Simulation summary

formula  space group  case  experiment  method  remark  result
Mg4CdZnO6  P-3m1  +2% uniaxial strain along [11-20], other dimensions held  -  DFT (PBEsol)  -  hole conductivity effective mass (directional harmonic mean) 1.240 m_e; E(ε) − E(0) 3.215 meV/atom; uniaxial stress σ (positive in tension) 5.399 GPa
MgZn3O4  Pmm2  -0.8% uniaxial strain along [100]  MgZn3O4 (alloy, P63mc): band gap 3.83 eV (film, optical absorption)  PBE+U  -  calculated direct band gap 2.107 eV
As2Te3  -  2D form, +1.2% in-plane biaxial strain  -  WC  -  hole conductivity effective mass (directional harmonic mean) 0.298 m_e
6H-SiC  P63mc  started as P63mc  formation enthalpy -65.2 kJ/mol (6H, 298 K)  DFT (r2SCAN)  doubtful: it includes the strain energy of another functional's geometry  heat of formation -0.4 eV/atom
trigonal LiNbO3  -  +0.5% uniaxial strain parallel to [1-100]  unstrained LiNbO3 (R3c): optical gap 3.9 eV (single crystal)  HSE06@PBE  -  calculated energy band gap 5.4 eV
LaAgV2O6  P4/mmm  under 8 GPa pressure  -  DFT (PBE)  -  cell volume per atom 11 Å³ per atom
LuEuWC2  Pnma  -  -  PBE+U  -  heat of formation 0.0 eV/atom
Sn5SiGe6  P3m1  +3% biaxial strain in (11-20), no Poisson relaxation  -  GFN1-xTB (tight binding)  -  E(ε) − E(0) 20.88 meV/atom; mean in-plane stress (negative in compression) 3.753 GPa